DFT results

Crystal	Symmetry	System	Functional	Remark	Volume [Å³ per atom]	experiment
In4Al4NAs7	R3m	at 1 GPa	r2SCAN meta-GGA	-	23.5	-
W2Nb	No. 65	-	r2SCAN meta-GGA	-	16.5	-
Y2ZrScP2	Immm	-	HSE06 hybrid DFT	-	20.8	-
Mg5ZnO6	P-6m2	+1% biaxial strain in the (11-20) plane	r2SCAN meta-GGA	-	11.1	-
Cs2RbRhF6	No. 148	-	PET-MAD-S 1.6 (machine-learned potential)	doubtful	19.7	-
SrRhP	P63/mmc	-	DFT (PBEsol)	-	20.9	-
thortveitite-type Y2Si2O7	-	-	DFT (PBEsol)	-	12.9	volume 12.91 Å³/atom (100 K, diffraction)
TaCoRh	No. 12	(001)-plane biaxial strain: -1.5%	HSE06 hybrid DFT	-	13.4	-
Hf3Zn	No. 221	-	HSE06 hybrid DFT	-	20.2	-
KLaO2	R-3m	-	DFT (PBEsol)	-	18.2	volume 18.49 Å³/atom (diffraction)
Al2SSe2	C2/m	-	DFT-LDA	-	19.5	-
HfTiSe2Te2	Pm	-	optB88-vdW	-	27.1	-
Li2CdSnS4	I-42m	-1.5% biaxial strain in the (001) plane	PBEsol+D3(BJ)	-	21.3	unstrained Li2CdSnS4 (Pmn21): volume 22.48 Å³/atom (296 K, diffraction)
Rb3NaLiI5	No. 44	-	DFT-LDA	-	36.3	-
Sc3PdO	No. 140	-	DFT (PBEsol)	-	15.9	-
Sr2MgAlIn2	P1	-	DFT (PBEsol)	-	28.0	-